First-principles data

1. yavapaiite-type BaMoP$_{2}$O$_{8}$, -1% uniaxial strain along [001]: MACE-MPA-0 (machine-learned potential) volume 14.9 Å³ per atom [experiment: unstrained BaMoP2O8 (C2/m): volume 14.06 Å³/atom (diffraction)]
2. hexagonal Zr$_{2}$Al$_{3}$C$_{4}$ (P6$_{3}$/mmc), +2% biaxial strain in the (11-20) plane, other dimensions held: PBE mean distance to the nearest neighbour 2.142 Å, shortest distance from Zr to its first shell of neighbours 2.355 Å, longest distance from Zr to its first shell of neighbours 2.546 Å
3. AlB2-type VB2 (P6/mmm): MS2 calculated band gap 0.00 eV [experiment: band gap 0 eV (a metal, no gap)]
4. Na2SnO3 (Cmcm): r2SCAN mean electron effective mass 0.42 electron masses
5. TaRhCo2 (P4/mmm), +1.5% biaxial strain in the (100) plane, other dimensions held: r²SCAN+rVV10 density of states within about 0.2 eV of the Fermi level 0.683 states/eV per atom, mean Fermi velocity 3.357 10⁵ m/s
6. hcp silver (P6$_{3}$/mmc): EAM (force field) volume 17.2 Å³ per atom [experiment: volume 17.81 Å³/atom (diffraction)]
7. tetragonal Pt$_{2}$NCl (P-4m2): PBEsol (remark: doubtful) lattice constant c 6.523 Å
8. orthorhombic Cd$_{3}$F$_{2}$Br$_{2}$Cl$_{2}$ (Fmmm), +1% uniaxial strain along [001], other dimensions held: HSE06@PBE calculated smallest direct gap 3.310 eV
9. orthorhombic RuCoPtNi (Pmmm): WC net magnetic moment 0.60 μB per atom
10. rhombohedral Tl$_{3}$AsS$_{3}$ (R3m), at 0.5 GPa: PBE mean electron effective mass 0.40 electron masses
11. orthorhombic ordered Hf$_{0.25}$Zr$_{0.25}$Ti$_{0.5}$Si (Pmmm): WC volume 15.9 Å³ per atom
12. orthorhombic sodium niobate (Amm2): PBEsol volume 12.4 Å³ per atom [experiment: NaNbO3 (Pbcm): volume 11.89 Å³/atom (diffraction)]
13. tetragonal Hf$_{2}$Li (I4/mmm): LDA lowest optical phonon at the zone centre (negative if imaginary) 127.0 cm⁻¹
14. monoclinic HfZrTiSiO$_{8}$ (P2), +1% biaxial strain in the (100) plane: PBE (remark: doubtful) hole mass (harmonic mean over directions) 2.888 m_e
15. WMoS2Se2 (P-6m2), +1.2% biaxial strain in the (0001) plane: rev-vdW-DF2 lowest optical phonon at the zone centre (negative if imaginary) 25.59 cm⁻¹
16. monoclinic ordered Zr$_{0.5}$Ti$_{0.5}$Si$_{0.5}$Ge$_{0.5}$ (Pm): PET-OMAD-S (machine-learned potential) bulk modulus 133 GPa
17. tetragonal LiLaTi$_{2}$O$_{6}$ (I-42m), at 9 GPa: PBEsol0 calculated band gap 4.43 eV
18. monoclinic indium monoselenide: GW (G0W0@PBE) calculated band gap 1.59 eV [experiment: InSe (phase not stated): band gap 1.32 eV (0 K)]
19. orthorhombic Zn$_{2}$CrGe$_{2}$ (Imm2): PET-OMat-S (machine-learned potential) formation energy 0.21 eV per atom
20. cubic Ca$_{6}$SnO$_{8}$ (Fm-3m): PBEsol density 3.780 g/cm³, mean distance to the nearest neighbour 2.251 Å, lattice constant a 9.495 Å, mean distance from the Sn site to its 6 nearest neighbours 2.111 Å
21. monoclinic TaVP$_{2}$ (C2), -1% biaxial strain in the (001) plane: r2SCAN energy relative to the unstrained cell 4.258 meV/atom, mean in-plane stress, positive in tension -4.658 GPa
22. Hf2Al3C4 (P63/mmc): LDA density of states within about 0.4 eV of the Fermi level 0.101 states/eV per atom
23. rhombohedral AgGaSSe (R3m): LDA density of states within about 0.2 eV of the Fermi level 0.755 states/eV per atom, mean Fermi velocity 3.749 10⁵ m/s
24. rhombohedral CrWMoC$_{2}$ (R3m), on the lattice of TiWMoC2: r2SCAN calculated band gap 0.00 eV